| Compound | Symmetry | Case | Theory | Remark | Result | measured |
|---|---|---|---|---|---|---|
| NaCl-type lutetium monosulfide | - | - | vdW-DF-cx | - | Poisson's ratio (Hill average) 0.310; longitudinal speed of sound in a polycrystal 4.408 km/s; transverse speed of sound in a polycrystal 2.312 km/s; elastic Debye temperature 288.6 K | - |
| PdNi5 | P-62m | - | DFT (PBEsol) | - | transverse speed of sound in a polycrystal 2.733 km/s; elastic Debye temperature 408.9 K | - |
| CoGaGe | - | (110) slab, about 10 Å thick (on the ordered crystal's own axes), with Ni for the outermost Co | DFT-LDA | - | density of states within about 0.2 eV of the Fermi level 0.629 states/eV per atom | - |
| CoCr2Te4 | - | (001) slab, about 12 Å thick (on the ordered crystal's own axes) | HSE06 hybrid DFT | - | calculated band gap 0.0 eV | - |
| In2Al4N5As | P3m1 | Pb replacing In (site 2 of 2), 1 in 8 | r2SCAN meta-GGA | doubtful | net spin moment of the cell 0.125 μB; largest spin moment on one atom 0.046 μB | - |
| CoPd2 | Immm | (1 1 0) surface, 10.9 Å film | MEAM (force field) | - | surface energy 1.7 J/m2 | - |
| Au2GaSn2 | Cmc21 | (0 1 0) surface, 13.0 Å film | DFT (PBEsol) | - | surface energy 0.6 J/m2 | - |
| BaAg3Te3 | R-3 | - | TASK | - | density of states within about 0.4 eV of the Fermi level 0.588 states/eV per atom | - |
| Al2BAs3 | Imm2 | - | HSE12 | - | calculated smallest direct gap 2.030 eV | - |
| U3Si | I4/mcm | (101) surface, 4.8 Å film | r2SCAN meta-GGA | - | work function 3.6 eV | - |
| kyanite (Al2SiO5) | - | Cd replacing Al (site 2 of 4), 1 in 8 | WC | - | net spin moment of the cell 1 μB; largest spin moment on one atom 0.226 μB | - |
| Mg2STe | I-42d | (110) surface, 8.6 Å film | HSE06 hybrid DFT | - | mean distance to the nearest neighbour 2.484 Å; distance between the film's outermost nuclei 6.970 Å; shortest distance between two atoms 2.356 Å | - |
| Ba2IrO4 | I4/mmm | - | HSE06 hybrid DFT | - | calculated band gap 0.0 eV | Ba2IrO4 (I4/mmm): band gap 0.11 eV (film, 295 K, optical absorption edge) |
| Si6C5Ge | Pm | P replacing C (site 5 of 5), 5% P | DFT (PBEsol) | - | density of states within about 0.4 eV of the Fermi level 0.113 states/eV per atom | - |
| CdPd8Te6 | Cm | close pair | r2SCAN meta-GGA | doubtful: the reference from which the result counts may be unsound | interaction energy of the pair (negative for attraction) 0.183 eV | - |
| Sr3ScTi2O9 | P-3m1 | neutral missing Sr atom (site 1 of 2), 30-atom cell | r2SCAN meta-GGA | - | density of states within about 0.4 eV of the Fermi level 0.589 states/eV per atom | - |
| InAl3P2As2 | P-4m2 | Si substituting for Al (next to 2 As and 2 P), 1 in 12 | r2SCAN+rVV10 | doubtful | net spin moment of the cell 0.443 μB; largest spin moment on one atom 0.070 μB | - |
| Ac2MnO2Se2 | P-1 | neutral missing Se atom, 28-atom cell, from the pure elements | HSE06 hybrid DFT | - | defect formation energy 4.5 eV | - |
| IrFe8 | I4/mmm | - | DFT (PBEsol) | doubtful | net moment 0.0 μB/atom | - |
| MgGeP2 | I-42d | Ni substituting for Ge, 1 in 8 | LDA+U | - | net spin moment of the cell 1.998 μB; largest spin moment on one atom 0.799 μB | - |
| MnCu2Zn6 | C2/m | (0 1 0) surface, 7.6 Å film | HSE06 hybrid DFT | not the ground state | work function 4.3 eV | - |
| Ti8Ir2AgAu | I4/mmm | - | DFT (PBEsol) | - | density of states within about 0.4 eV of the Fermi level 0.610 states/eV per atom; energy of mixing from Ti4IrAu and Ti4IrAg in the P4/mmm structure -3.050 meV/atom | - |
| MnCo5Zn2 | I4/mmm | - | r2SCAN meta-GGA | - | density of states within about 0.2 eV of the Fermi level 0.711 states/eV per atom; spin polarisation near the Fermi level -47.25 %; shear modulus (Hill average) 83.64 GPa; Young's modulus (Hill average) 213.5 GPa; elastic constant C11 313.1 GPa; elastic constant C12 37.70 GPa | - |
| Fe3CoPtNi3 | Fmmm | Cu replacing Ni (site 1 of 3), 8.33% Cu | r2SCAN meta-GGA | - | density of states within about 0.4 eV of the Fermi level 0.664 states/eV per atom; spin polarisation near the Fermi level -60.08 %; net spin moment of the cell 50.99 μB; largest spin moment on one atom 3.051 μB | - |
| C49 titanium disilicide | Cmcm | - | DFT-LDA | doubtful: it includes the strain energy of another functional's geometry | energy of formation -0.7 eV/atom | TiSi2 (Fddd): formation enthalpy -42.9 kcal/mol (298 K) |
| Cr2Mn | P-3m1 | (10-11) surface, 9.9 Å film | HSE06 hybrid DFT | - | calculated band gap 0.0 eV | - |
| Pb5Se3Te2 | Immm | (010) surface, 9.4 Å film | HSE06 hybrid DFT | - | calculated band gap 1.1 eV | - |
| Mo2Ru5 | R-3m | (10-11) surface, 9.3 Å film | r2SCAN meta-GGA | - | surface energy 2.8 J/m2 | - |
| Ga2AlNAs2 | Cm | (0 1 0) surface, 3.7 Å film | r2SCAN+SOC | doubtful: it includes the strain energy of another functional's geometry | surface energy 0.5 J/m2 | - |
| V3W3Ge2 | R32 | - | HSE06 hybrid DFT | doubtful: it includes the strain energy of another functional's geometry | energy of formation -0.3 eV/atom | - |
| TaRu2In | P4/mmm | Cd replacing In, 1 in 8 | PET-OMAD-S (machine-learned potential) | - | substitution energy 0.3 eV | - |
| Pb2SnMgTeS3 | P-1 | - | HSE06 hybrid DFT | - | energy of formation -0.6 eV/atom | - |